DFT results

We ran PBEsol on antimony replacing silicon in CdO4SiZn (I212121, orthorhombic) (substituted fraction x = 1/4) (remark: doubtful) and found that its substitution energy is 5.6 eV.
When MoS2Se2Sn (Pm, monoclinic) is calculated with r2SCAN+rVV10 (remark: doubtful: it includes the strain energy of another functional's geometry), the mixing energy relative to SnMoSe4 and SnMoS4 in the P21/m structure is 4.082 meV per atom.
When BInP2 (R3m, rhombohedral) is calculated with PBEsol, the electronic DOS in a window of about ±0.4 eV centered on the Fermi energy is 0.115 states/eV per atom.
When MoSi2-type PdZr2 (100) (I4/mmm, tetragonal) (thickness t = 6.6 Å) is calculated with EAM (force field), the surface formation energy is 1.6 J m-2.
We ran HSE06@PBE on corundum-type indium sulfide (0001) (thickness t = 5.9 Å) and found that its electron affinity (EA) is 4.2 eV.
When lonsdaleite silicon (11-20) (5.7-Å-thick slab passivated with hydrogen) is calculated with PW91, the theoretical smallest direct gap is 2.449 eV. Measurements on bulk Si (Fd-3m) find a smallest direct gap of 3.4 eV (300 K).
We ran r2SCAN0 on K3NbO8 (I-42m, tetragonal) and found that its theoretical largest eigenvalue gap in the neighborhood of the Fermi level is 5.730 eV and its theoretical HOMO-LUMO gap is 5.730 eV.
We ran PET-OMat-S (machine-learned potential) on LuNi2B2C (I4/mmm) and found that its formation energy per atom is -0.5 eV per atom.
We ran PBE on a neutral silicon vacancy in stishovite (silica) (P42/mnm, tetragonal) (24-atom supercell at -3.6% (001) epitaxial strain) and found that its mean radial shift ⟨Δr⟩ of the defect's first neighbours (negative if inward) is 0.094 Å and its max. displacement of host atoms is 0.125 Å.
When FeNi (001) (Cccm, orthorhombic) (thickness t = 3.7 Å) is calculated with RPBE (remark: doubtful: it includes the strain energy of another functional's geometry), the surface formation energy is 2.4 J m-2.
When Cd2MgO12Sn4Zn (R3, rhombohedral) is calculated with PBE (remark: doubtful: the cell and its end members may not have kept one structure), the mixing energy relative to CdZnSn2O6 and CdMgSn2O6 in the R3 structure is 0.627 meV per atom.
We ran PBEsol on a neutral molybdenum vacancy in C2MoW (Pmm2, orthorhombic) (32-site supercell, all Δμ = 0 relative to the elemental phases) and found that its defect formation enthalpy ΔHf is 6.6 eV.
When a neutral aluminum vacancy (site 3 of 3) in Al6TiW (Cmmm, orthorhombic) (calculated in a cell of 32 atoms) is calculated with r²SCAN, the mean radial shift ⟨Δr⟩ of the defect's first neighbours (negative if inward) is -0.019 Å and the max. displacement of host atoms is 0.083 Å.
We ran LDA on a sheet of PtSe4Sn (C2/m, monoclinic) (N = 2 layers) and found that its electron affinity (EA) is 5.1 eV.
We ran optB86b-vdW on a sheet of SSeW (Pm, monoclinic) (layer count 1) (remark: doubtful) and found that its VBM depth below vacuum is 5.2 eV.
We ran LDA (VWN) on alpha-cobalt (0001) (thickness t = 10.1 Å) and found that its electronic DOS in a window of about ±0.2 eV centered on the Fermi energy is 1.021 states/eV per atom, its spin polarization near EF is -68.05 % and its largest atomic spin magnetic moment is 1.750 μ_B.
We ran r²SCAN on a substitutional lead dopant in bct indium (substituted fraction x = 1/27) and found that its length of lattice vector a is 3.359 Å, its lattice parameter c is 4.676 Å, its average distance from the dopant site to its 12 nearest neighbors is 3.371 Å and its lattice volume change on a per-atom basis is 0.692 %.
When the (110) surface of CoRuGeSi (P4mm) (6.6 Å film) is calculated with PBEsol, the work function φ is 4.8 eV.
We ran PBEsol on Al3BGaIn4N12Sc3 (P3, trigonal) and found that its direction-averaged hole mass mh (harmonic mean) is 0.735 m₀, its G_VRH is 67.90 GPa, its E_Hill is 179.1 GPa, its highest Gamma-point phonon wavenumber of the calculated cell is 767.8 cm⁻¹, its mixing energy relative to Sc3Ga5BAl3N12 and Sc3In5BAl3N12 in the P31m structure is -6.497 meV per atom and its VRH Poisson's ratio is 0.319.
When ScSi2V (010) (Pmc21, orthorhombic) (thickness t = 10.1 Å) is calculated with LDA, the theoretical energy gap is 0.0 eV.
We ran PBEsol on GePd2Si (010) (Pmc21, orthorhombic) (thickness t = 18.5 Å) and found that its surface formation energy is 1.8 J m-2.
When silicon replacing antimony in a sheet of BiSbTe3 (in-plane strain εxx = εyy = +0.8%, 25% Si) is calculated with r2SCAN+D3(BJ) (remark: doubtful: the moment doesn't fit the electron count, so bands are partly filled on this k-mesh), the M_tot per cell is 0.778 μ_B and the largest atomic spin magnetic moment is 0.120 μ_B.
When IrNiRuSi6 (100) (Imm2, orthorhombic) (thickness t = 7.8 Å) is calculated with PBEsol, the electronic DOS in a window of about ±0.2 eV centered on the Fermi energy is 0.377 states/eV per atom.
We ran PBE on clinopyroxene magnesium metagermanate and found that its theoretical smallest direct gap is 2.567 eV. Experimentally, MgGeO3 (Pbca) has an optical gap of 5.68 eV (polycrystal, 295 K, diffuse reflectance).
When Cu2Pt (I4/mmm, tetragonal) is calculated with MEAM (force field) (remark: doubtful: it relaxed to a cell whose proportions differ from the given one's by over 8%), the cell volume per atom is 13 Å³ per atom.
We ran PBE+D3(BJ) on a sheet of HfS2Se2Sn (Pm, monoclinic) (N = 3 layers) (remark: doubtful) and found that its work function φ is 5.8 eV.
When a (10-10) film of CrSb2Ti (approx. thickness 14 Å, As instead of the outermost Sb) is calculated with PBEsol, the electronic DOS in a window of about ±0.2 eV centered on the Fermi energy is 0.595 states/eV per atom, the spin polarization near EF is 8.17 % and the largest atomic spin magnetic moment is 2.678 μ_B.
When GeNi2Si (010) (P21/m, monoclinic) (thickness t = 8.4 Å) is calculated with LDA, the electronic DOS in a window of about ±0.2 eV centered on the Fermi energy is 0.393 states/eV per atom.
When phosphorus replacing antimony (next to 1 Cd and 3 Sn) in CdSb2Sn (R3m, rhombohedral) (substituted fraction x = 1/14) is calculated with PBEsol, the length of lattice vector a is 4.593 Å, the lattice parameter c is 22.09 Å, the average distance from the dopant site to its 4 nearest neighbors is 2.645 Å and the lattice volume change on a per-atom basis is -2.025 %.
When C2CuN2S2 (P-1, triclinic) is calculated with PBEsol (remark: not the ground state; doubtful: the run may have ended in a false, metastable or unconverged electronic or spin state), the net magnetization is 0.0 μB/atom.
When NiPt (10-10) (R-3m, rhombohedral) (thickness t = 4.6 Å) is calculated with LDA, the work function φ is 5.7 eV.
We ran PBE+D3(BJ) on a (001) film of AuCSr2 (approx. thickness 10 Å, Hg instead of the outermost Au) and found that its theoretical energy gap is 0.0 eV.